Calculated properties

* Pd12Te5 (I4/m): r2SCAN net magnetic moment μ 0.00 μB per atom
* Cs<sub>10</sub>Pd<sub>3</sub>Pt<sub>2</sub> (#71): PBE average volume per atom 49.4 Å3/atom
* AuCuI<sub>2</sub> (#111): r2SCAN+rVV10 formation energy from the elements -0.04 eV per atom
* ordered NaW<sub>1.5</sub>Mo<sub>1.5</sub>Se<sub>3</sub> (#174): r2SCAN average volume per atom 21.5 Å3/atom
* LiMg<sub>6</sub>NiO<sub>8</sub> (#123): r2SCAN D<sub>calc</sub> 3.89 g/cm^3, decomposition energy (negative if stable) 34 meV per atom, atomization energy per atom 5.04 eV per atom, DOS(E<sub>F</sub>) 0.07 per eV per atom
* As<sub>2</sub>U (#129): r2SCAN average volume per atom 22.0 Å3/atom [experiment: volume 21.15 Å³/atom (diffraction)]
* F<sub>4</sub>RaRb<sub>2</sub> (#55): r2SCAN formation energy from the elements -3.33 eV per atom
* CsF<sub>7</sub>Te (#63): PBE D<sub>calc</sub> 2.42 g/cm^3, decomposition energy (negative if stable) -27 meV per atom, atomization energy per atom 3.42 eV per atom